crystal, symmetry, case, method, remark, result, experiment
rutile MgF2, P42/mnm, -3.6% biaxial strain in the (001) plane, HSE06, -, theoretical energy band gap 9.59 eV, unstrained MgF2 (P42/mnm): band gap 12.4 eV (reflectance)
Hf1 Nb2 Si4 V1, "Pmmm, #47", P = 20 GPa, PBE, -, V/N 14.0 Å3/atom, -
titanium orthosilicate, "F-43m, #216", +1.5% equibiaxial strain in (001), PBE, without LO-TO splitting, highest Γ-point phonon frequency 1041 cm^-1, -
zinc germanium dinitride, "P-6m2, #187", -, r2SCAN+rVV10, -, D(E) averaged from about 0.2 eV below to about 0.2 eV above EF 0.350 states/eV per atom, -
Ni1 Ru1 Si2, "P4/mmm, #123", P = 6 GPa, PBEsol, -, D(E) averaged from about 0.2 eV below to about 0.2 eV above EF 0.317 states/eV per atom; Fermi-surface average of vF 4.963 10⁵ m/s, -
B2NP, P3m1, "+1% uniaxial strain along [1-100], other dimensions held", PBEsol, -, lowest zone-center optical phonon frequency (negative if imaginary) 265.3 cm^-1, -
rhombohedral nickel monoselenide, -, -, SevenNet-0 (machine-learned potential), doubtful: it includes the strain energy of another functional's geometry, formation enthalpy -0.29 eV per atom, "NiSe (phase not stated): formation enthalpy -14.7 kcal/mol, or -0.319 eV/atom (precipitated)"
rock-salt thallium monobromide, -, -, PBE+SOC, -, directionally averaged hole effective mass (harmonic mean) 0.439 mₑ, "TlBr (cubic, Pm-3m): hole mass 0.7 m_e (polaron)"